Computed values

ScAgO2 (P63/mmc)
functional: GGA-PBE
lattice constant a: 3.236 Å
lattice constant c: 12.45 Å

Pt2S2SeTe (No. 6), As_Te center, 25% As
functional: PBE+D3(BJ)
lattice constant a: 4.723 Å
lattice constant b: 3.733 Å
lattice constant c: 6.481 Å
mean distance from the doped site to its 3 nearest neighbours: 2.511 Å
change in volume per atom: -1.567 %

1T-tin diselenide, Ge_Sn center, 1 in 9
functional: PBE+D3(BJ)
lattice constant a: 3.822 Å
lattice constant c: 5.983 Å
mean distance from the doped site to its 6 nearest neighbours: 2.617 Å
change in volume per atom: -1.190 %

Hf3ZrS6Se2 (No. 8)
functional: PBE+D3(BJ)
lattice constant a: 24.22 Å
lattice constant b: 3.640 Å
lattice constant c: 6.290 Å

Zr4Co7Ge6 (zirconium cobalt germanide) (No. 229), Ti_Zr center, 1 in 8
functional: GGA-PBE
lattice constant a: 7.855 Å
mean distance from the doped site to its 12 nearest neighbours: 2.760 Å
change in volume per atom: -1.008 %

WC-type niobium nitride, Ta_Nb center, 1 in 18
functional: GGA-PBE
lattice constant a: 2.960 Å
lattice constant c: 2.885 Å
mean distance from the doped site to its 6 nearest neighbours: 2.224 Å
change in volume per atom: -0.011 %

Al6PAs2Sb3 (No. 6)
functional: GGA-PBEsol
lattice constant a: 7.197 Å
lattice constant b: 4.159 Å
lattice constant c: 10.18 Å

titanium dioxide(B) (No. 12), N_O center (site 3 of 4), 3.12% N
functional: GGA-PBE
lattice constant a: 12.27 Å
lattice constant b: 3.754 Å
lattice constant c: 6.648 Å
mean distance from the doped site to its 2 nearest neighbours: 1.883 Å
change in volume per atom: 0.427 %

RuGe (ruthenium germanide) (No. 221)
functional: GGA-PBE
lattice constant a: 3.035 Å
density: 10.31 g/cm³
mean distance to the nearest neighbour: 2.629 Å
shortest distance between two atoms: 2.629 Å

InGaAl2N4 (indium gallium aluminum nitride) (No. 8)
functional: r²SCAN
lattice constant a: 11.88 Å
lattice constant b: 3.225 Å
lattice constant c: 5.614 Å
density: 5.149 g/cm³
mean distance to the nearest neighbour: 1.926 Å
β of the conventional cell: 118.0 °

IrNi3Ge2Si2 (No. 6)
functional: GGA-PBEsol
lattice constant a: 5.264 Å
lattice constant b: 3.409 Å
lattice constant c: 5.839 Å
β of the conventional cell: 90.37 °

Pb4SSeTe2 (No. 2)
functional: GGA-PBE
lattice constant a: 4.477 Å
lattice constant b: 7.754 Å
lattice constant c: 7.756 Å

KHg2, (110) film, about 11 Å thick
functional: GGA-PBEsol
lattice constant a: 8.827 Å
lattice constant b: 9.534 Å
mean distance to the nearest neighbour: 3.158 Å
height between the outermost atoms: 9.941 Å

MgCd4ZnSe6 (Pm)
functional: DFT-LDA
lattice constant a: 7.256 Å
lattice constant b: 4.183 Å
lattice constant c: 10.27 Å

KCuZrS3 (potassium copper zirconium sulfide) (No. 63)
functional: GGA-PBE
lattice constant a: 3.764 Å
lattice constant b: 14.32 Å
lattice constant c: 9.821 Å
experiment: a = 3.73, b = 13.915, c = 9.754 Å (single crystal, 113 K, single-crystal X-ray diffraction, on the paper's own axes)

TaNbN2 (Imm2)
functional: GGA-PBEsol
lattice constant a: 2.886 Å
lattice constant b: 2.888 Å
lattice constant c: 10.22 Å
density: 11.77 g/cm³
mean distance to the nearest neighbour: 2.206 Å
shortest distance between two atoms: 2.199 Å

intermetallic CuSn4 (No. 68)
functional: GGA-PBEsol
lattice constant a: 6.290 Å
lattice constant b: 11.82 Å
lattice constant c: 6.280 Å
density: 7.661 g/cm³
mean distance to the nearest neighbour: 2.754 Å
shortest distance between two atoms: 2.754 Å

ordered InSe0.75S0.25 (No. 156)
functional: PBE+D3(BJ)
lattice constant a: 3.998 Å
lattice constant c: 16.49 Å

ordered Hg0.5Cd0.5 (No. 166)
functional: GGA-PBE
lattice constant a: 3.551 Å
lattice constant c: 13.67 Å
density: 10.45 g/cm³
mean distance to the nearest neighbour: 3.064 Å
shortest distance between two atoms: 3.064 Å

intermetallic Fe6CoPdNi2 (No. 99), Ga_Fe center (site 6 of 6), 8.33% Ga
functional: r²SCAN
lattice constant a: 2.665 Å
lattice constant c: 16.90 Å
mean distance from the doped site to its 14 nearest neighbours: 2.695 Å
change in volume per atom: 0.557 %

AlRhCo2 (Pmmm)
functional: GGA-PBEsol
lattice constant a: 2.622 Å
lattice constant b: 3.558 Å
lattice constant c: 5.079 Å
density: 8.681 g/cm³
mean distance to the nearest neighbour: 2.525 Å
shortest distance between two atoms: 2.510 Å

SrPd2As2 (strontium palladium arsenide) (No. 139)
functional: GGA-PBE
lattice constant a: 4.445 Å
lattice constant c: 10.37 Å
experiment: a = 4.376, c = 10.167 Å (ThCr2Si2-type, collapsed tetragonal, powder XRD)

cadmium metagermanate (CdGeO3) (No. 167), Sb_Ge center, 1 in 8
functional: r²SCAN
lattice constant a: 5.330 Å
lattice constant c: 13.10 Å
mean distance from the doped site to its 6 nearest neighbours: 2.005 Å
change in volume per atom: 3.525 %

LaFeSi (lanthanum iron silicide) (No. 129)
functional: GGA-PBE
lattice constant a: 4.090 Å
lattice constant c: 7.209 Å
experiment: a = 4.11, c = 7.16 Å (tetragonal layered 111-type, powder X-ray diffraction)

fcc gold, Cu_Au center, 1 in 27
functional: GGA-PBE
lattice constant a: 4.140 Å
mean distance from the doped site to its 12 nearest neighbours: 2.883 Å
change in volume per atom: -1.041 %

WSeTe (No. 187)
functional: rev-vdW-DF2
lattice constant a: 3.415 Å
lattice constant c: 13.62 Å

Ba2HfZrO6 (P4/mmm), F substituting for O (next to 1 Hf and 1 Zr), 8.33% F
functional: r²SCAN
lattice constant a: 4.188 Å
lattice constant c: 8.478 Å
mean distance from the doped site to its 2 nearest neighbours: 2.259 Å
change in volume per atom: 1.021 %

TaSiC2 (No. 156), P_C center (next to 3 Si and 1 Ta), 1 in 18
functional: GGA-PBE
lattice constant a: 3.238 Å
lattice constant c: 5.609 Å
mean distance from the doped site to its 4 nearest neighbours: 2.307 Å
change in volume per atom: 2.193 %

CuTe2Br, atomically thin sheet
functional: GGA-PBE
remark: doubtful
lattice constant a: 5.288 Å

SrRu2As2 (strontium ruthenium arsenide) (No. 139)
functional: GGA-PBEsol
lattice constant a: 4.165 Å
lattice constant c: 10.98 Å
density: 7.667 g/cm³
mean distance to the nearest neighbour: 2.592 Å
shortest distance between two atoms: 2.410 Å
experiment: a = 4.171, c = 11.184 Å (ThCr2Si2-type tetragonal, powder XRD)

CaPd2As2 (calcium palladium arsenide) (No. 139)
functional: GGA-PBEsol
lattice constant a: 4.288 Å
lattice constant c: 10.13 Å
density: 7.179 g/cm³
mean distance to the nearest neighbour: 2.639 Å
shortest distance between two atoms: 2.452 Å
experiment: a = 4.299, c = 10.102 Å

Mg6CuSb (magnesium copper antimonide) (No. 38), Cd_Mg center (next to 2 Cu and 10 Mg), 8.33% Cd
functional: r²SCAN
lattice constant a: 4.955 Å
lattice constant b: 6.123 Å
lattice constant c: 11.04 Å
mean distance from the doped site to its 12 nearest neighbours: 3.086 Å
change in volume per atom: -1.590 %